Computed values

Calculations on TiV₂MoO₈ (No. 2) with HSE06 yield a calculated bandgap energy of 0.00 eV. With HSE06, we obtain for a sheet of CdCl2 (R-3m) (1 layer) a calculated bandgap energy of 5.19 eV. As measured, bulk CdCl2 (R-3m) has a band gap of 6.4 eV (single crystal, near-normal-incidence reflectance). Calculations on zinc-blende GaAs with HSE06@PBE yield a calculated bandgap energy of 0.93 eV. As measured, it has a band gap of 1.4 eV (cubic, 298 K). With vdW-DF-cx, we obtain for Pt₄Bi₇Sb (No. 146) a calculated bandgap energy of 0.00 eV. With HSE06@PBE, we obtain for a two-dimensional (2D) nanosheet of HfSSe a calculated bandgap energy of 1.56 eV. Calculations on ScAlB₂N₄ (No. 6) with GW (G₀W₀@PBE) yield a calculated bandgap energy of 3.58 eV. With GGA-PBEsol, we obtain for the (010) surface of Sb4Se3Te3 (C2/m) (8.3 Å film) a calculated bandgap energy of 0.83 eV. Experiment gives bulk Sb2Se1.5Te1.5 (alloy) an optical gap of 0.09 eV (optical properties). With GGA-PBE, we obtain for the (110) LiAg₂Ga surface (No. 225) (6.8 Å thick) a calculated bandgap energy of 0.00 eV. Calculations on the (11-20) FeCoPt surface (No. 156) (6.6 Å thick) with GGA-PBEsol yield a calculated bandgap energy of 0.00 eV. With r2SCAN+D3(BJ), we obtain for a sheet of Sb4SSe3Te2 (Cm) (2 layers) a calculated bandgap energy of 0.41 eV. With HSEsol, we obtain for KF (No. 225) a calculated bandgap energy of 8.20 eV. As measured, it has a band gap of 10.7 eV (rocksalt). With GGA-PBEsol, we obtain for the (111) bcc In surface (8.8 Å thick) a calculated bandgap energy of 0.00 eV. As measured, bulk In (I4/mmm) has a band gap of 0 eV (a metal, no gap). With optB88-vdW, we obtain for Cs₂TiBrICl₄ (No. 107) a calculated bandgap energy of 1.16 eV. With PBE+rVV10L, we obtain for a two-dimensional (2D) nanosheet of Hf₂SSe₂Te (No. 6) (N = 2 layers) a calculated bandgap energy of 0.00 eV. With GGA-PBEsol, we obtain for the (110) Pb₃S₂Se surface (No. 139) (6.0 Å thick) a calculated bandgap energy of 1.33 eV. Calculations on the (001) ZnWO₄ surface (No. 13) (10.0 Å thick) with LAK yield a calculated bandgap energy of 3.65 eV. Calculations on HfZrSnGeO₈ (No. 47) with GGA-PBE yield a calculated bandgap energy of 1.37 eV. With HSE06, we obtain for valentinite (Sb₂O₃) a calculated bandgap energy of 2.82 eV. In experiments on it, the optical gap is 3.3 eV (orthorhombic). Calculations on the (010) TiGeSi surface (No. 43) (8.6 Å thick) with LDA yield a calculated bandgap energy of 0.00 eV. With rev-vdW-DF2, we obtain for InGaAl₄As₆ (No. 21) a calculated bandgap energy of 0.96 eV. With HSE06@PBE, we obtain for a sheet of InGaS2 (P63mc) (1 layer) a calculated bandgap energy of 2.84 eV. With r²SCAN, we obtain for the (0001) Pt₂Si₃ surface (No. 194) (18.2 Å thick) a calculated bandgap energy of 0.00 eV. Calculations on Mg₂ZnO₃ (No. 71) with WC yield a calculated bandgap energy of 2.71 eV. Calculations on the (0001) Mo₂P₂O surface (No. 166) (18.6 Å thick) with r²SCAN yield a calculated bandgap energy of 0.00 eV. Calculations on the (11-20) SnGe₂SeTe₂ surface (No. 156) (4.2 Å thick) with GGA-PBE yield a calculated bandgap energy of 0.82 eV. With PBE0@PBE, we obtain for Hf₂ZrSe₆ (No. 12) a calculated bandgap energy of 1.57 eV. Calculations on the (001) ZnS surface (No. 136) (3.8 Å thick) with GGA-PBE yield a calculated bandgap energy of 3.46 eV. As measured, bulk ZnS (β (cubic)) has a band gap of 3.6 eV (direct). With r2SCAN+D3(BJ), we obtain for PtTe (No. 166) a calculated bandgap energy of 0.00 eV. When it is measured, the band gap is 0 eV (a metal, no gap). With GLLB-SC, we obtain for a two-dimensional (2D) nanosheet of HfPtS₄ (No. 10) (N = 2 layers) a calculated bandgap energy of 1.56 eV. Calculations on a two-dimensional (2D) nanosheet of SnO (No. 31) (1 ML) with PBE+D3(BJ) yield a calculated bandgap energy of 2.54 eV. Experiment gives SnO (P4/nmm) an optical gap of 4.2 eV (nanostructure, 1 layer, electron energy-loss onset). Calculations on Li6AgZn (R-3m) with GGA-PBEsol yield a calculated bandgap energy of 0.00 eV. With GGA-PBE, we obtain for the (11-20) NbP surface (No. 187) (11.5 Å thick) a calculated bandgap energy of 0.00 eV. In the lab, bulk NbP (non-centrosymmetric tetragonal, I41md) shows a band gap of 0 eV (metallic, no gap).